First-principles data

Crystal; Symmetry; Case; lab value; Functional; Cell volume per atom [Å³ per atom]
Ga2CuAgSe4; I-4; -; -; SevenNet-l3i5 (machine-learned potential); 24
Li6CdIn5; P3m1; -; -; MACE-MPA-0 (machine-learned potential); 20
diamond cubic Si; -; -; volume = 20.02 Å³/atom (298 K, diffraction); CHGNet 0.3.0 (machine-learned potential); 20
MnCdSe2; Cm; +1.5% uniaxial strain along [001]; -; PET-OMat-S (machine-learned potential); 28
Al4NPSb2; R3m; at 0.5 GPa; -; DFT-r2SCAN; 22
In4P2AsSb; R3m; -; -; GFN1-xTB (tight binding); 29
Zn3SeTe2; P-3m1; -; -; MACE-MPA-0 (machine-learned potential); 22
NbSi3C2Ge2; P3m1; -; -; GFN1-xTB (tight binding); 15
InGa3O6; R3; -1.6% biaxial strain in the (0001) plane; -; DFT-PBEsol; 10
rorisite (CaFCl); P4/nmm; at 5 GPa; CaFCl (P4/nmm) at ambient pressure: volume = 17.23 Å³/atom (diffraction); PET-OMat-S+D3(BJ) (machine-learned potential); 16
ScB5N6; P3m1; -; -; SevenNet-l3i5 (machine-learned potential); 7
ZrLaBr2; R3m; -; -; DFT (LDA); 28
C14 Mn2Zr; P63/mmc; -; -; DFT (LDA); 13
rutile (TiO2); -; +2.4% biaxial strain in the (100) plane; unstrained TiO2 (P42/mnm): volume = 10.40 Å³/atom (diffraction); Buckingham (force field); 10
DyMn4Ge8; I4/mmm; -; -; DFT-PBE; 16
famatinite Cu3SbS4; I-42m; -3% biaxial strain in the (100) plane; unstrained Cu3SbS4 (I-42m): volume = 19.49 Å³/atom (diffraction); PET-OMat-S (machine-learned potential); 19